crystal & symmetry & case & functional & result & observed \\
\hline
Co2PtNi2Al5 & P4mm & P4mm order with 9% unlike pairs & GGA-PBEsol & density of states within about 0.4 eV of the Fermi level 0.477 states/eV per atom & - \\
monoclinic Cs$_2$HgSe$_2$ & C2/m, #12 & (001) in-plane biaxial strain of +1.2% & r2SCAN meta-GGA & volume 45 Å³ per atom & unstrained Cs2HgSe2 (Pbam): volume 39.83 Å³/atom (100 K, diffraction) \\
CrFCl2 & Immm & +1% biaxial strain in the (001) plane & HSE06 hybrid DFT & net moment 0.8 μB per atom & - \\
Cl1 H2 I3 Lu1 Sc1 & P3m1 & - & HSE06+D3 & computed band gap 3.1 eV & - \\
triclinic AlIn$_2$Se$_3$ & P1, #1 & - & evGW0@r2SCAN & computed smallest direct gap 2.196 eV & - \\
W2SnTe4Se2 & P3m1 & - & r2SCAN+rVV10 & density of states within about 0.2 eV of the Fermi level 0.126 states/eV per atom & - \\
IrAg2Ni & I4/mmm & - & vdW-DF-C09 & net moment 0.3 μB per atom & - \\
orthorhombic silver indium ditelluride & Pna2$_1$, #33 & - & HLE17 & computed band gap 0.8 eV & AgInTe2 (I-42d): band gap 1.0 eV (bulk) \\